[PBEsol0] PbHgSTe (space group R3m): calculated energy gap = 0.68 eV
[PBE+D3(BJ)] Bi2Te3-type In2Te3: mean atomic volume = 30.0 Å^3/atom [measured: In2Te3 (F-43m): volume = 35.18 Å³/atom (diffraction)]
[PBEsol] ordered Sn0.2Si0.8C (space group P3m1), +3% uniaxial strain parallel to [1-100]: mean atomic volume = 11.6 Å^3/atom
[r²SCAN] α-GaPO4 (space group P3121): mean atomic volume = 12.9 Å^3/atom [measured: volume = 12.60 Å³/atom (173 K, diffraction)]
[PBE] AlBN2 (space group Cm), -0.5% biaxial strain in the (001) plane: lowest zone-center optical phonon frequency (negative if imaginary) = 129.2 cm-1, ⟨ε∞⟩ = 5.128, n∞ (orientational average) = 2.264
[SevenNet-0 (machine-learned potential)] ThSbS (space group P4/nmm) (remark: without LO-TO splitting): highest phonon wavenumber at q = 0 (without LO–TO splitting) = 252 cm-1
[PET-MAD-S 1.6 (machine-learned potential)] Cs2CdPbF6 (space group Fm-3m): incompressibility = 52 GPa
[LDA] ordered Cd0.2Zn0.8Te (space group I-4m2), +1% uniaxial strain parallel to [001]: calculated energy gap = 1.05 eV
[GFN1-xTB (tight binding)] GeBi4Te7 (space group P-3m1), -1.5% (0001) biaxial strain: mean atomic volume = 28.6 Å^3/atom
[PET-MAD-S 1.6 (machine-learned potential)] Ag9InSnBi (space group P3m1) (remark: without LO-TO splitting): highest phonon wavenumber at q = 0 (without LO–TO splitting) = 136 cm-1
[TPSS] Sn2CSi (space group Pmm2) (remark: doubtful: it includes the strain energy of another functional's geometry): enthalpy of formation = 0.41 eV atom⁻¹
[PBEsol] Cr2HF (space group P-4m2), at 6 GPa (remark: not the ground state): DOS near EF (about ±0.2 eV) = 1.089 states/eV per atom, Fermi-surface average of vF = 1.765 10⁵ m/s, spin polarisation of the electronic states near the Fermi level = 54.92 %, max. atomic spin moment ms = 1.340 μ_B
[PET-MAD-S 1.6 (machine-learned potential)] hexagonal Nb5Si3: mean atomic volume = 16.2 Å^3/atom [measured: Nb5Si3 (I4/mcm): volume = 15.91 Å³/atom (diffraction)]
[HSE06@PBE] ordered Mg0.5Zn0.5Al2O4 (space group F-43m): calculated energy gap = 6.14 eV
[PET-OMAD-S (machine-learned potential)] Zr3Mo2AlN6 (space group P3m1), -1.5% uniaxial strain parallel to [0001]: mean atomic volume = 10.6 Å^3/atom
[WC] Pt3Fe2Ni5 (space group P4/mmm), in the Mn3Fe2Ni5 lattice: DOS near EF (about ±0.2 eV) = 1.110 states/eV per atom, spin polarisation of the electronic states near the Fermi level = -27.05 %, max. atomic spin moment ms = 2.784 μ_B
[PBE] NiF2 (space group P42/mnm), in the MnF2 lattice (remark: doubtful): reciprocal of the direction-averaged inverse hole effective mass = 9.096 m_e
[r2SCAN+D3(BJ)] K3In3Bi2 (space group P-6m2) (remark: doubtful: the k-mesh, or the interpolation on it, may be too coarse): mean atomic volume = 36.9 Å^3/atom
[PBE] HfO2 (space group P42/nmc), -1% uniaxial strain along [001]: a = 3.592 Å, cell parameter along the c axis = 5.176 Å, ρ = 10.46 g/cm³, mean nearest-neighbour (NN) spacing = 2.067 Å, minimum first-shell distance around O = 2.067 Å, longest O–X distance (X = first-shell neighbor) = 2.067 Å [measured: unstrained HfO2 (phase not stated): density = 10.2 g/cm³]
[PBE] scheelite HfGeO4: mean atomic volume = 10.6 Å^3/atom [measured: volume = 10.34 Å³/atom (diffraction)]
[PET-OMat-S (machine-learned potential)] zinc-blende BP (space group F-43m): mean atomic volume = 11.7 Å^3/atom [measured: volume = 11.68 Å³/atom (diffraction)]
[r2SCAN+D3(BJ)] Ga4Se3Te3 (space group P2/m): DOS near EF (about ±0.2 eV) = 0.298 states/eV per atom
[MACE-MPA-0 (machine-learned potential)] ordered CsCl0.5Br0.5 (space group P4/mmm), biaxially strained by +3% in the (001) plane, cell otherwise fixed: strain energy = 7.513 meV per atom, mean biaxial stress (tension positive) = 0.942 GPa
[r²SCAN] NbTi3O8 (space group P63mc): enthalpy of formation = -3.14 eV atom⁻¹